Calculated properties

Within PBEsol, Ag1 Cd1 (Pm3̄m, no. 221) ((001)-plane biaxial strain: +1.5%) is found to have a density of states within about 0.2 eV of the Fermi level of 0.253 states/eV per atom, a mean Fermi velocity of 15.20 10⁵ m/s and a mean in-plane stress, positive in tension of -0.020 GPa. Within r2SCAN+D3(BJ), Pt1 S4 Ti1 (P3̄m1, no. 164) (with the lattice vectors of SnPtS₄) is found to have a calculated smallest direct gap of 0.440 eV. Cu2 Hg1 Se1 Si1 Te3 (Cm, no. 8) (Cm-ordered, unlike-pair fraction 50%) was studied in r2SCAN-L (remark: doubtful: it includes the strain energy of another functional's geometry), where its energy relative to the Cm order with 67% unlike pairs equals 75.22 meV/atom. Within vdW-DF, Cu2ZnGeS4 (Pmn21) (at 12 GPa) is found to have a calculated band gap of 0.9 eV. In experiments on Cu2ZnGeS4 (Pmn21) at ambient pressure, the band gap is 2.07 eV (10 K, polarized absorption). anatase (TiO₂) was studied in PBEsol, where its calculated smallest direct gap equals 2.431 eV. Experiment gives it a smallest direct gap of 3.5 eV (anatase). Within GW (G0W0 from r2SCAN), rock-salt YN (Fm-3m) (-1.5% biaxial strain in the (111) plane, other dimensions held) is found to have a calculated band gap of 0.7 eV. Experimentally, unstrained YN (Fm-3m) has a band gap of 1.5 eV. Within r2SCAN+SOC, RbUO3Cl (P21/m) is found to have a calculated band gap of 1.7 eV. F2 O2 W1 (Cmcm, no. 63) was studied in r2SCANh, where its calculated band gap equals 3.7 eV. S1 Se1 W1 (P6̄m2, no. 187) (P6̄m2-ordered, unlike-pair fraction 7%) was studied in PET-OMAD-S+D3(BJ) (machine-learned potential), where its volume equals 18 Å³ per atom. Fe2MnNiGe8 (Immm) was studied in SevenNet-l3i5 (machine-learned potential), where its volume equals 17 Å³ per atom. natrochalcite-type RbH₃Cu₂S₂O₁₀ (with the lattice vectors of KH₃Cu₂S₂O₁₀) was studied in r2SCAN, where its net magnetic moment equals 0.1 μB per atom. Cs2 Hf1 K2 Se4 (C222, no. 21) was studied in PET-OMat-S (machine-learned potential), where its formation energy equals -1.3 eV per atom.